Computed values

At the r2SCAN+rVV10 level, (Na, Ta) co-substituted perovskite SrTiO3 (2 Na on Sr sites and 2 Ta on Ti sites per 8 formula units) (Cm (No. 8), single SQS cell at zero stress, a ≤ b ≤ c in the pseudocubic setting) (remark: not checked against measurements) shows a lattice constant a of 3.899 Å, a unit-cell dimension b of 3.910 Å, a lattice parameter c of 3.910 Å, a volume per formula unit of 59.59 Å³, a mean octahedron–anion–octahedron bond angle of 167.4 deg and a greatest deviation of any interaxial angle from 90° of 0.2 deg. According to r2SCAN, layered hexagonal phase of GaN with an antimony cation fraction of 16.7%, constrained to stay flat (fully relaxed Ga40Sb8N48 supercell, one special quasi-random structure) (remark: not checked against measurements) has an a of 3.279 Å and a lattice constant c of 5.506 Å. At the LDA level, strontium and zirconium co-doped AlN, hexagonal BN-like polymorph with planarity enforced, 12.5% and 12.5% of cation sites respectively (fully relaxed Al36Sr6Zr6N48 supercell, one special quasi-random structure) (remark: not checked against measurements) shows an a of 3.496 Å and a lattice constant c of 4.255 Å. At the LDA level, magnesium and hafnium co-doped Al0.67Sc0.33N, hexagonal BN-like polymorph with planarity enforced, 4.17% and 4.17% of cation sites respectively (fully relaxed Al28Sc16Hf2Mg2N48 supercell, one special quasi-random structure) (remark: not checked against measurements) shows an a of 3.436 Å and a lattice constant c of 4.263 Å. At the LDA level, a BaTiO3–BaZrO3 perovskite superlattice with (111) orientation (1 and 1 cation planes in turn, stress-free, space group Fm-3m, pseudocubic axes a ≤ b ≤ c) (remark: not checked against measurements) shows a lattice constant a of 4.040 Å, a unit-cell dimension b of 4.040 Å, a lattice parameter c of 4.040 Å, a volume per formula unit of 65.93 Å³ and a mean octahedron–anion–octahedron bond angle of 180.0 deg. According to PBEsol, the polar Pca2₁ phase of Hf0.5Zr0.5O2 with 6.25 cat.% Al and H on 3.12% of anion sites (fully relaxed Hf15Zr15Al2O62H2 supercell, one special quasi-random structure) (remark: not checked against measurements) has an a of 5.242 Å, a cell length b of 5.009 Å and a lattice constant c of 5.031 Å. According to LDA, zinc blende GaN with Sr on 25% of the cation sites and Ge on 25% of the cation sites (stress-free, one quasi-random Ga24Sr12Ge12N48 cell) (remark: not checked against measurements) has an a of 4.696 Å. According to r2SCAN, ZnO:La with compensating cation vacancies, layered hexagonal with the layers fixed flat, cation-site fractions 8.33% La and 4.17% vacant (fully relaxed Zn42La4O48 supercell, one special quasi-random structure) (remark: not checked against measurements) has an a of 3.451 Å and a lattice constant c of 4.617 Å. According to PBEsol, rutile TiO2 with 1 Mg for Ti and 1 O vacancy in 8 formula units (lowest arrangement found, (110) film clamped to the lattice of RuO2, space group P1, the ideal rutile cell's axes a ≤ b) (remark: not checked against measurements; for one orientation of the dopants; the film keeps a shear from its dopants' order) has a lattice constant a of 4.510 Å, a unit-cell dimension b of 4.515 Å and a lattice parameter c of 3.094 Å. At the LDA level, zinc-blende-type GaN alloyed with Sr and Sn at cation fractions of 16.7% and 16.7%, respectively (fully relaxed Ga32Sr8Sn8N48 supercell, one special quasi-random structure) (remark: not checked against measurements) shows an a of 4.688 Å. At the r2SCAN level, Ga/Gd co-doped rocksalt AlN with 4.17% Ga and 4.17% Gd on the cation sites (fully relaxed Al44Ga2Gd2N48 supercell, one special quasi-random structure) (remark: not checked against measurements) shows an a of 4.106 Å. At the LDA level, B/Lu co-doped rocksalt AlN with 4.17% B and 4.17% Lu on the cation sites (fully relaxed Al44B2Lu2N48 supercell, one special quasi-random structure) (remark: not checked against measurements) shows an a of 4.055 Å. According to r2SCAN+rVV10, vacancy-compensated layered hexagonal AlN (buckling fixed at zero, 12.5 cation% Mg, 4.17% of N sites vacant) (fully relaxed Al42Mg6N46 supercell, one special quasi-random structure) (remark: not checked against measurements) has an a of 3.333 Å and a lattice constant c of 4.151 Å. At the PBEsol level, Na/Al co-doped rocksalt ZnO with 4.17% Na and 4.17% Al on the cation sites (fully relaxed Zn44Na2Al2O48 supercell, one special quasi-random structure) (remark: not checked against measurements) shows an a of 4.265 Å. According to r2SCAN, Li/Ti co-doped rocksalt GaN with 12.5% Li and 25% Ti on the cation sites (fully relaxed Ga30Ti12Li6N48 supercell, one special quasi-random structure) (remark: not checked against measurements) has an a of 4.237 Å. According to r2SCAN+rVV10, polar orthorhombic (Pca21) Hf0.5Zr0.5O2 with Y on 6.25% of the cation sites and W on 3.12% of the cation sites (stress-free, one quasi-random Zr15Hf14Y2WO64 cell) (remark: not checked against measurements) has an a of 5.262 Å, a cell length b of 5.054 Å and a lattice constant c of 5.078 Å. According to r2SCAN, halite-type ZnS with magnesium replacing 50% of the host cations (fully relaxed Zn24Mg24S48 supercell, one special quasi-random structure) (remark: not checked against measurements) has an a of 5.136 Å. According to PBEsol, NiGe [Pnma] (MnP-type structure, axes b < a < c) has a lattice constant a of 5.313 Å, a unit cell dimension b of 3.452 Å and a lattice parameter c of 5.728 Å. In experiments on NiGe (Pnma), a = 5.4, b = 3.45, c = 5.85 Å (powder, X-ray diffraction, on the paper's own axes). At the PBEsol level, PbTiO3 perovskite ((111) film, ε_biax = 0%, Cm, pseudocubic axes ordered a ≤ b ≤ c) (remark: not checked against measurements) shows a lattice constant a of 3.934 Å, a unit-cell dimension b of 3.934 Å, a lattice parameter c of 4.057 Å, a volume per formula unit of 62.76 Å³, a mean octahedron–anion–octahedron bond angle of 168.8 deg and a greatest deviation of any interaxial angle from 90° of 1.7 deg. At the r2SCAN level, zinc-blende-type GaN alloyed with Li and Nb at cation fractions of 16.7% and 16.7%, respectively (fully relaxed Ga32Li8Nb8N48 supercell, one special quasi-random structure) (remark: not checked against measurements) shows an a of 4.569 Å. At the PBEsol level, rocksalt Al0.67Sc0.33N co-doped with 8.33% Hf on the cation sublattice and 8.33% C on the anion sublattice (fully relaxed Al28Sc16Hf4C4N44 supercell, one special quasi-random structure) (remark: not checked against measurements) shows an a of 4.276 Å. According to PBEsol, zinc-blende-type GaN alloyed with Li and Zr at cation fractions of 12.5% and 25%, respectively (fully relaxed Ga30Zr12Li6N48 supercell, one special quasi-random structure) (remark: not checked against measurements) has an a of 4.629 Å. At the r2SCAN+rVV10 level, beryllium and zirconium co-doped GaN, hexagonal BN-like polymorph with planarity enforced, 8.33% and 8.33% of cation sites respectively (fully relaxed Ga40Be4Zr4N48 supercell, one special quasi-random structure) (remark: not checked against measurements) shows an a of 3.298 Å and a lattice constant c of 4.762 Å. At the r2SCAN+rVV10 level, sphalerite-type ZnO with Ge occupying 2.08% of the cation sublattice and compensating vacancies occupying 2.08% of it (fully relaxed Zn46GeO48 supercell, one special quasi-random structure) (remark: not checked against measurements) shows an a of 4.539 Å.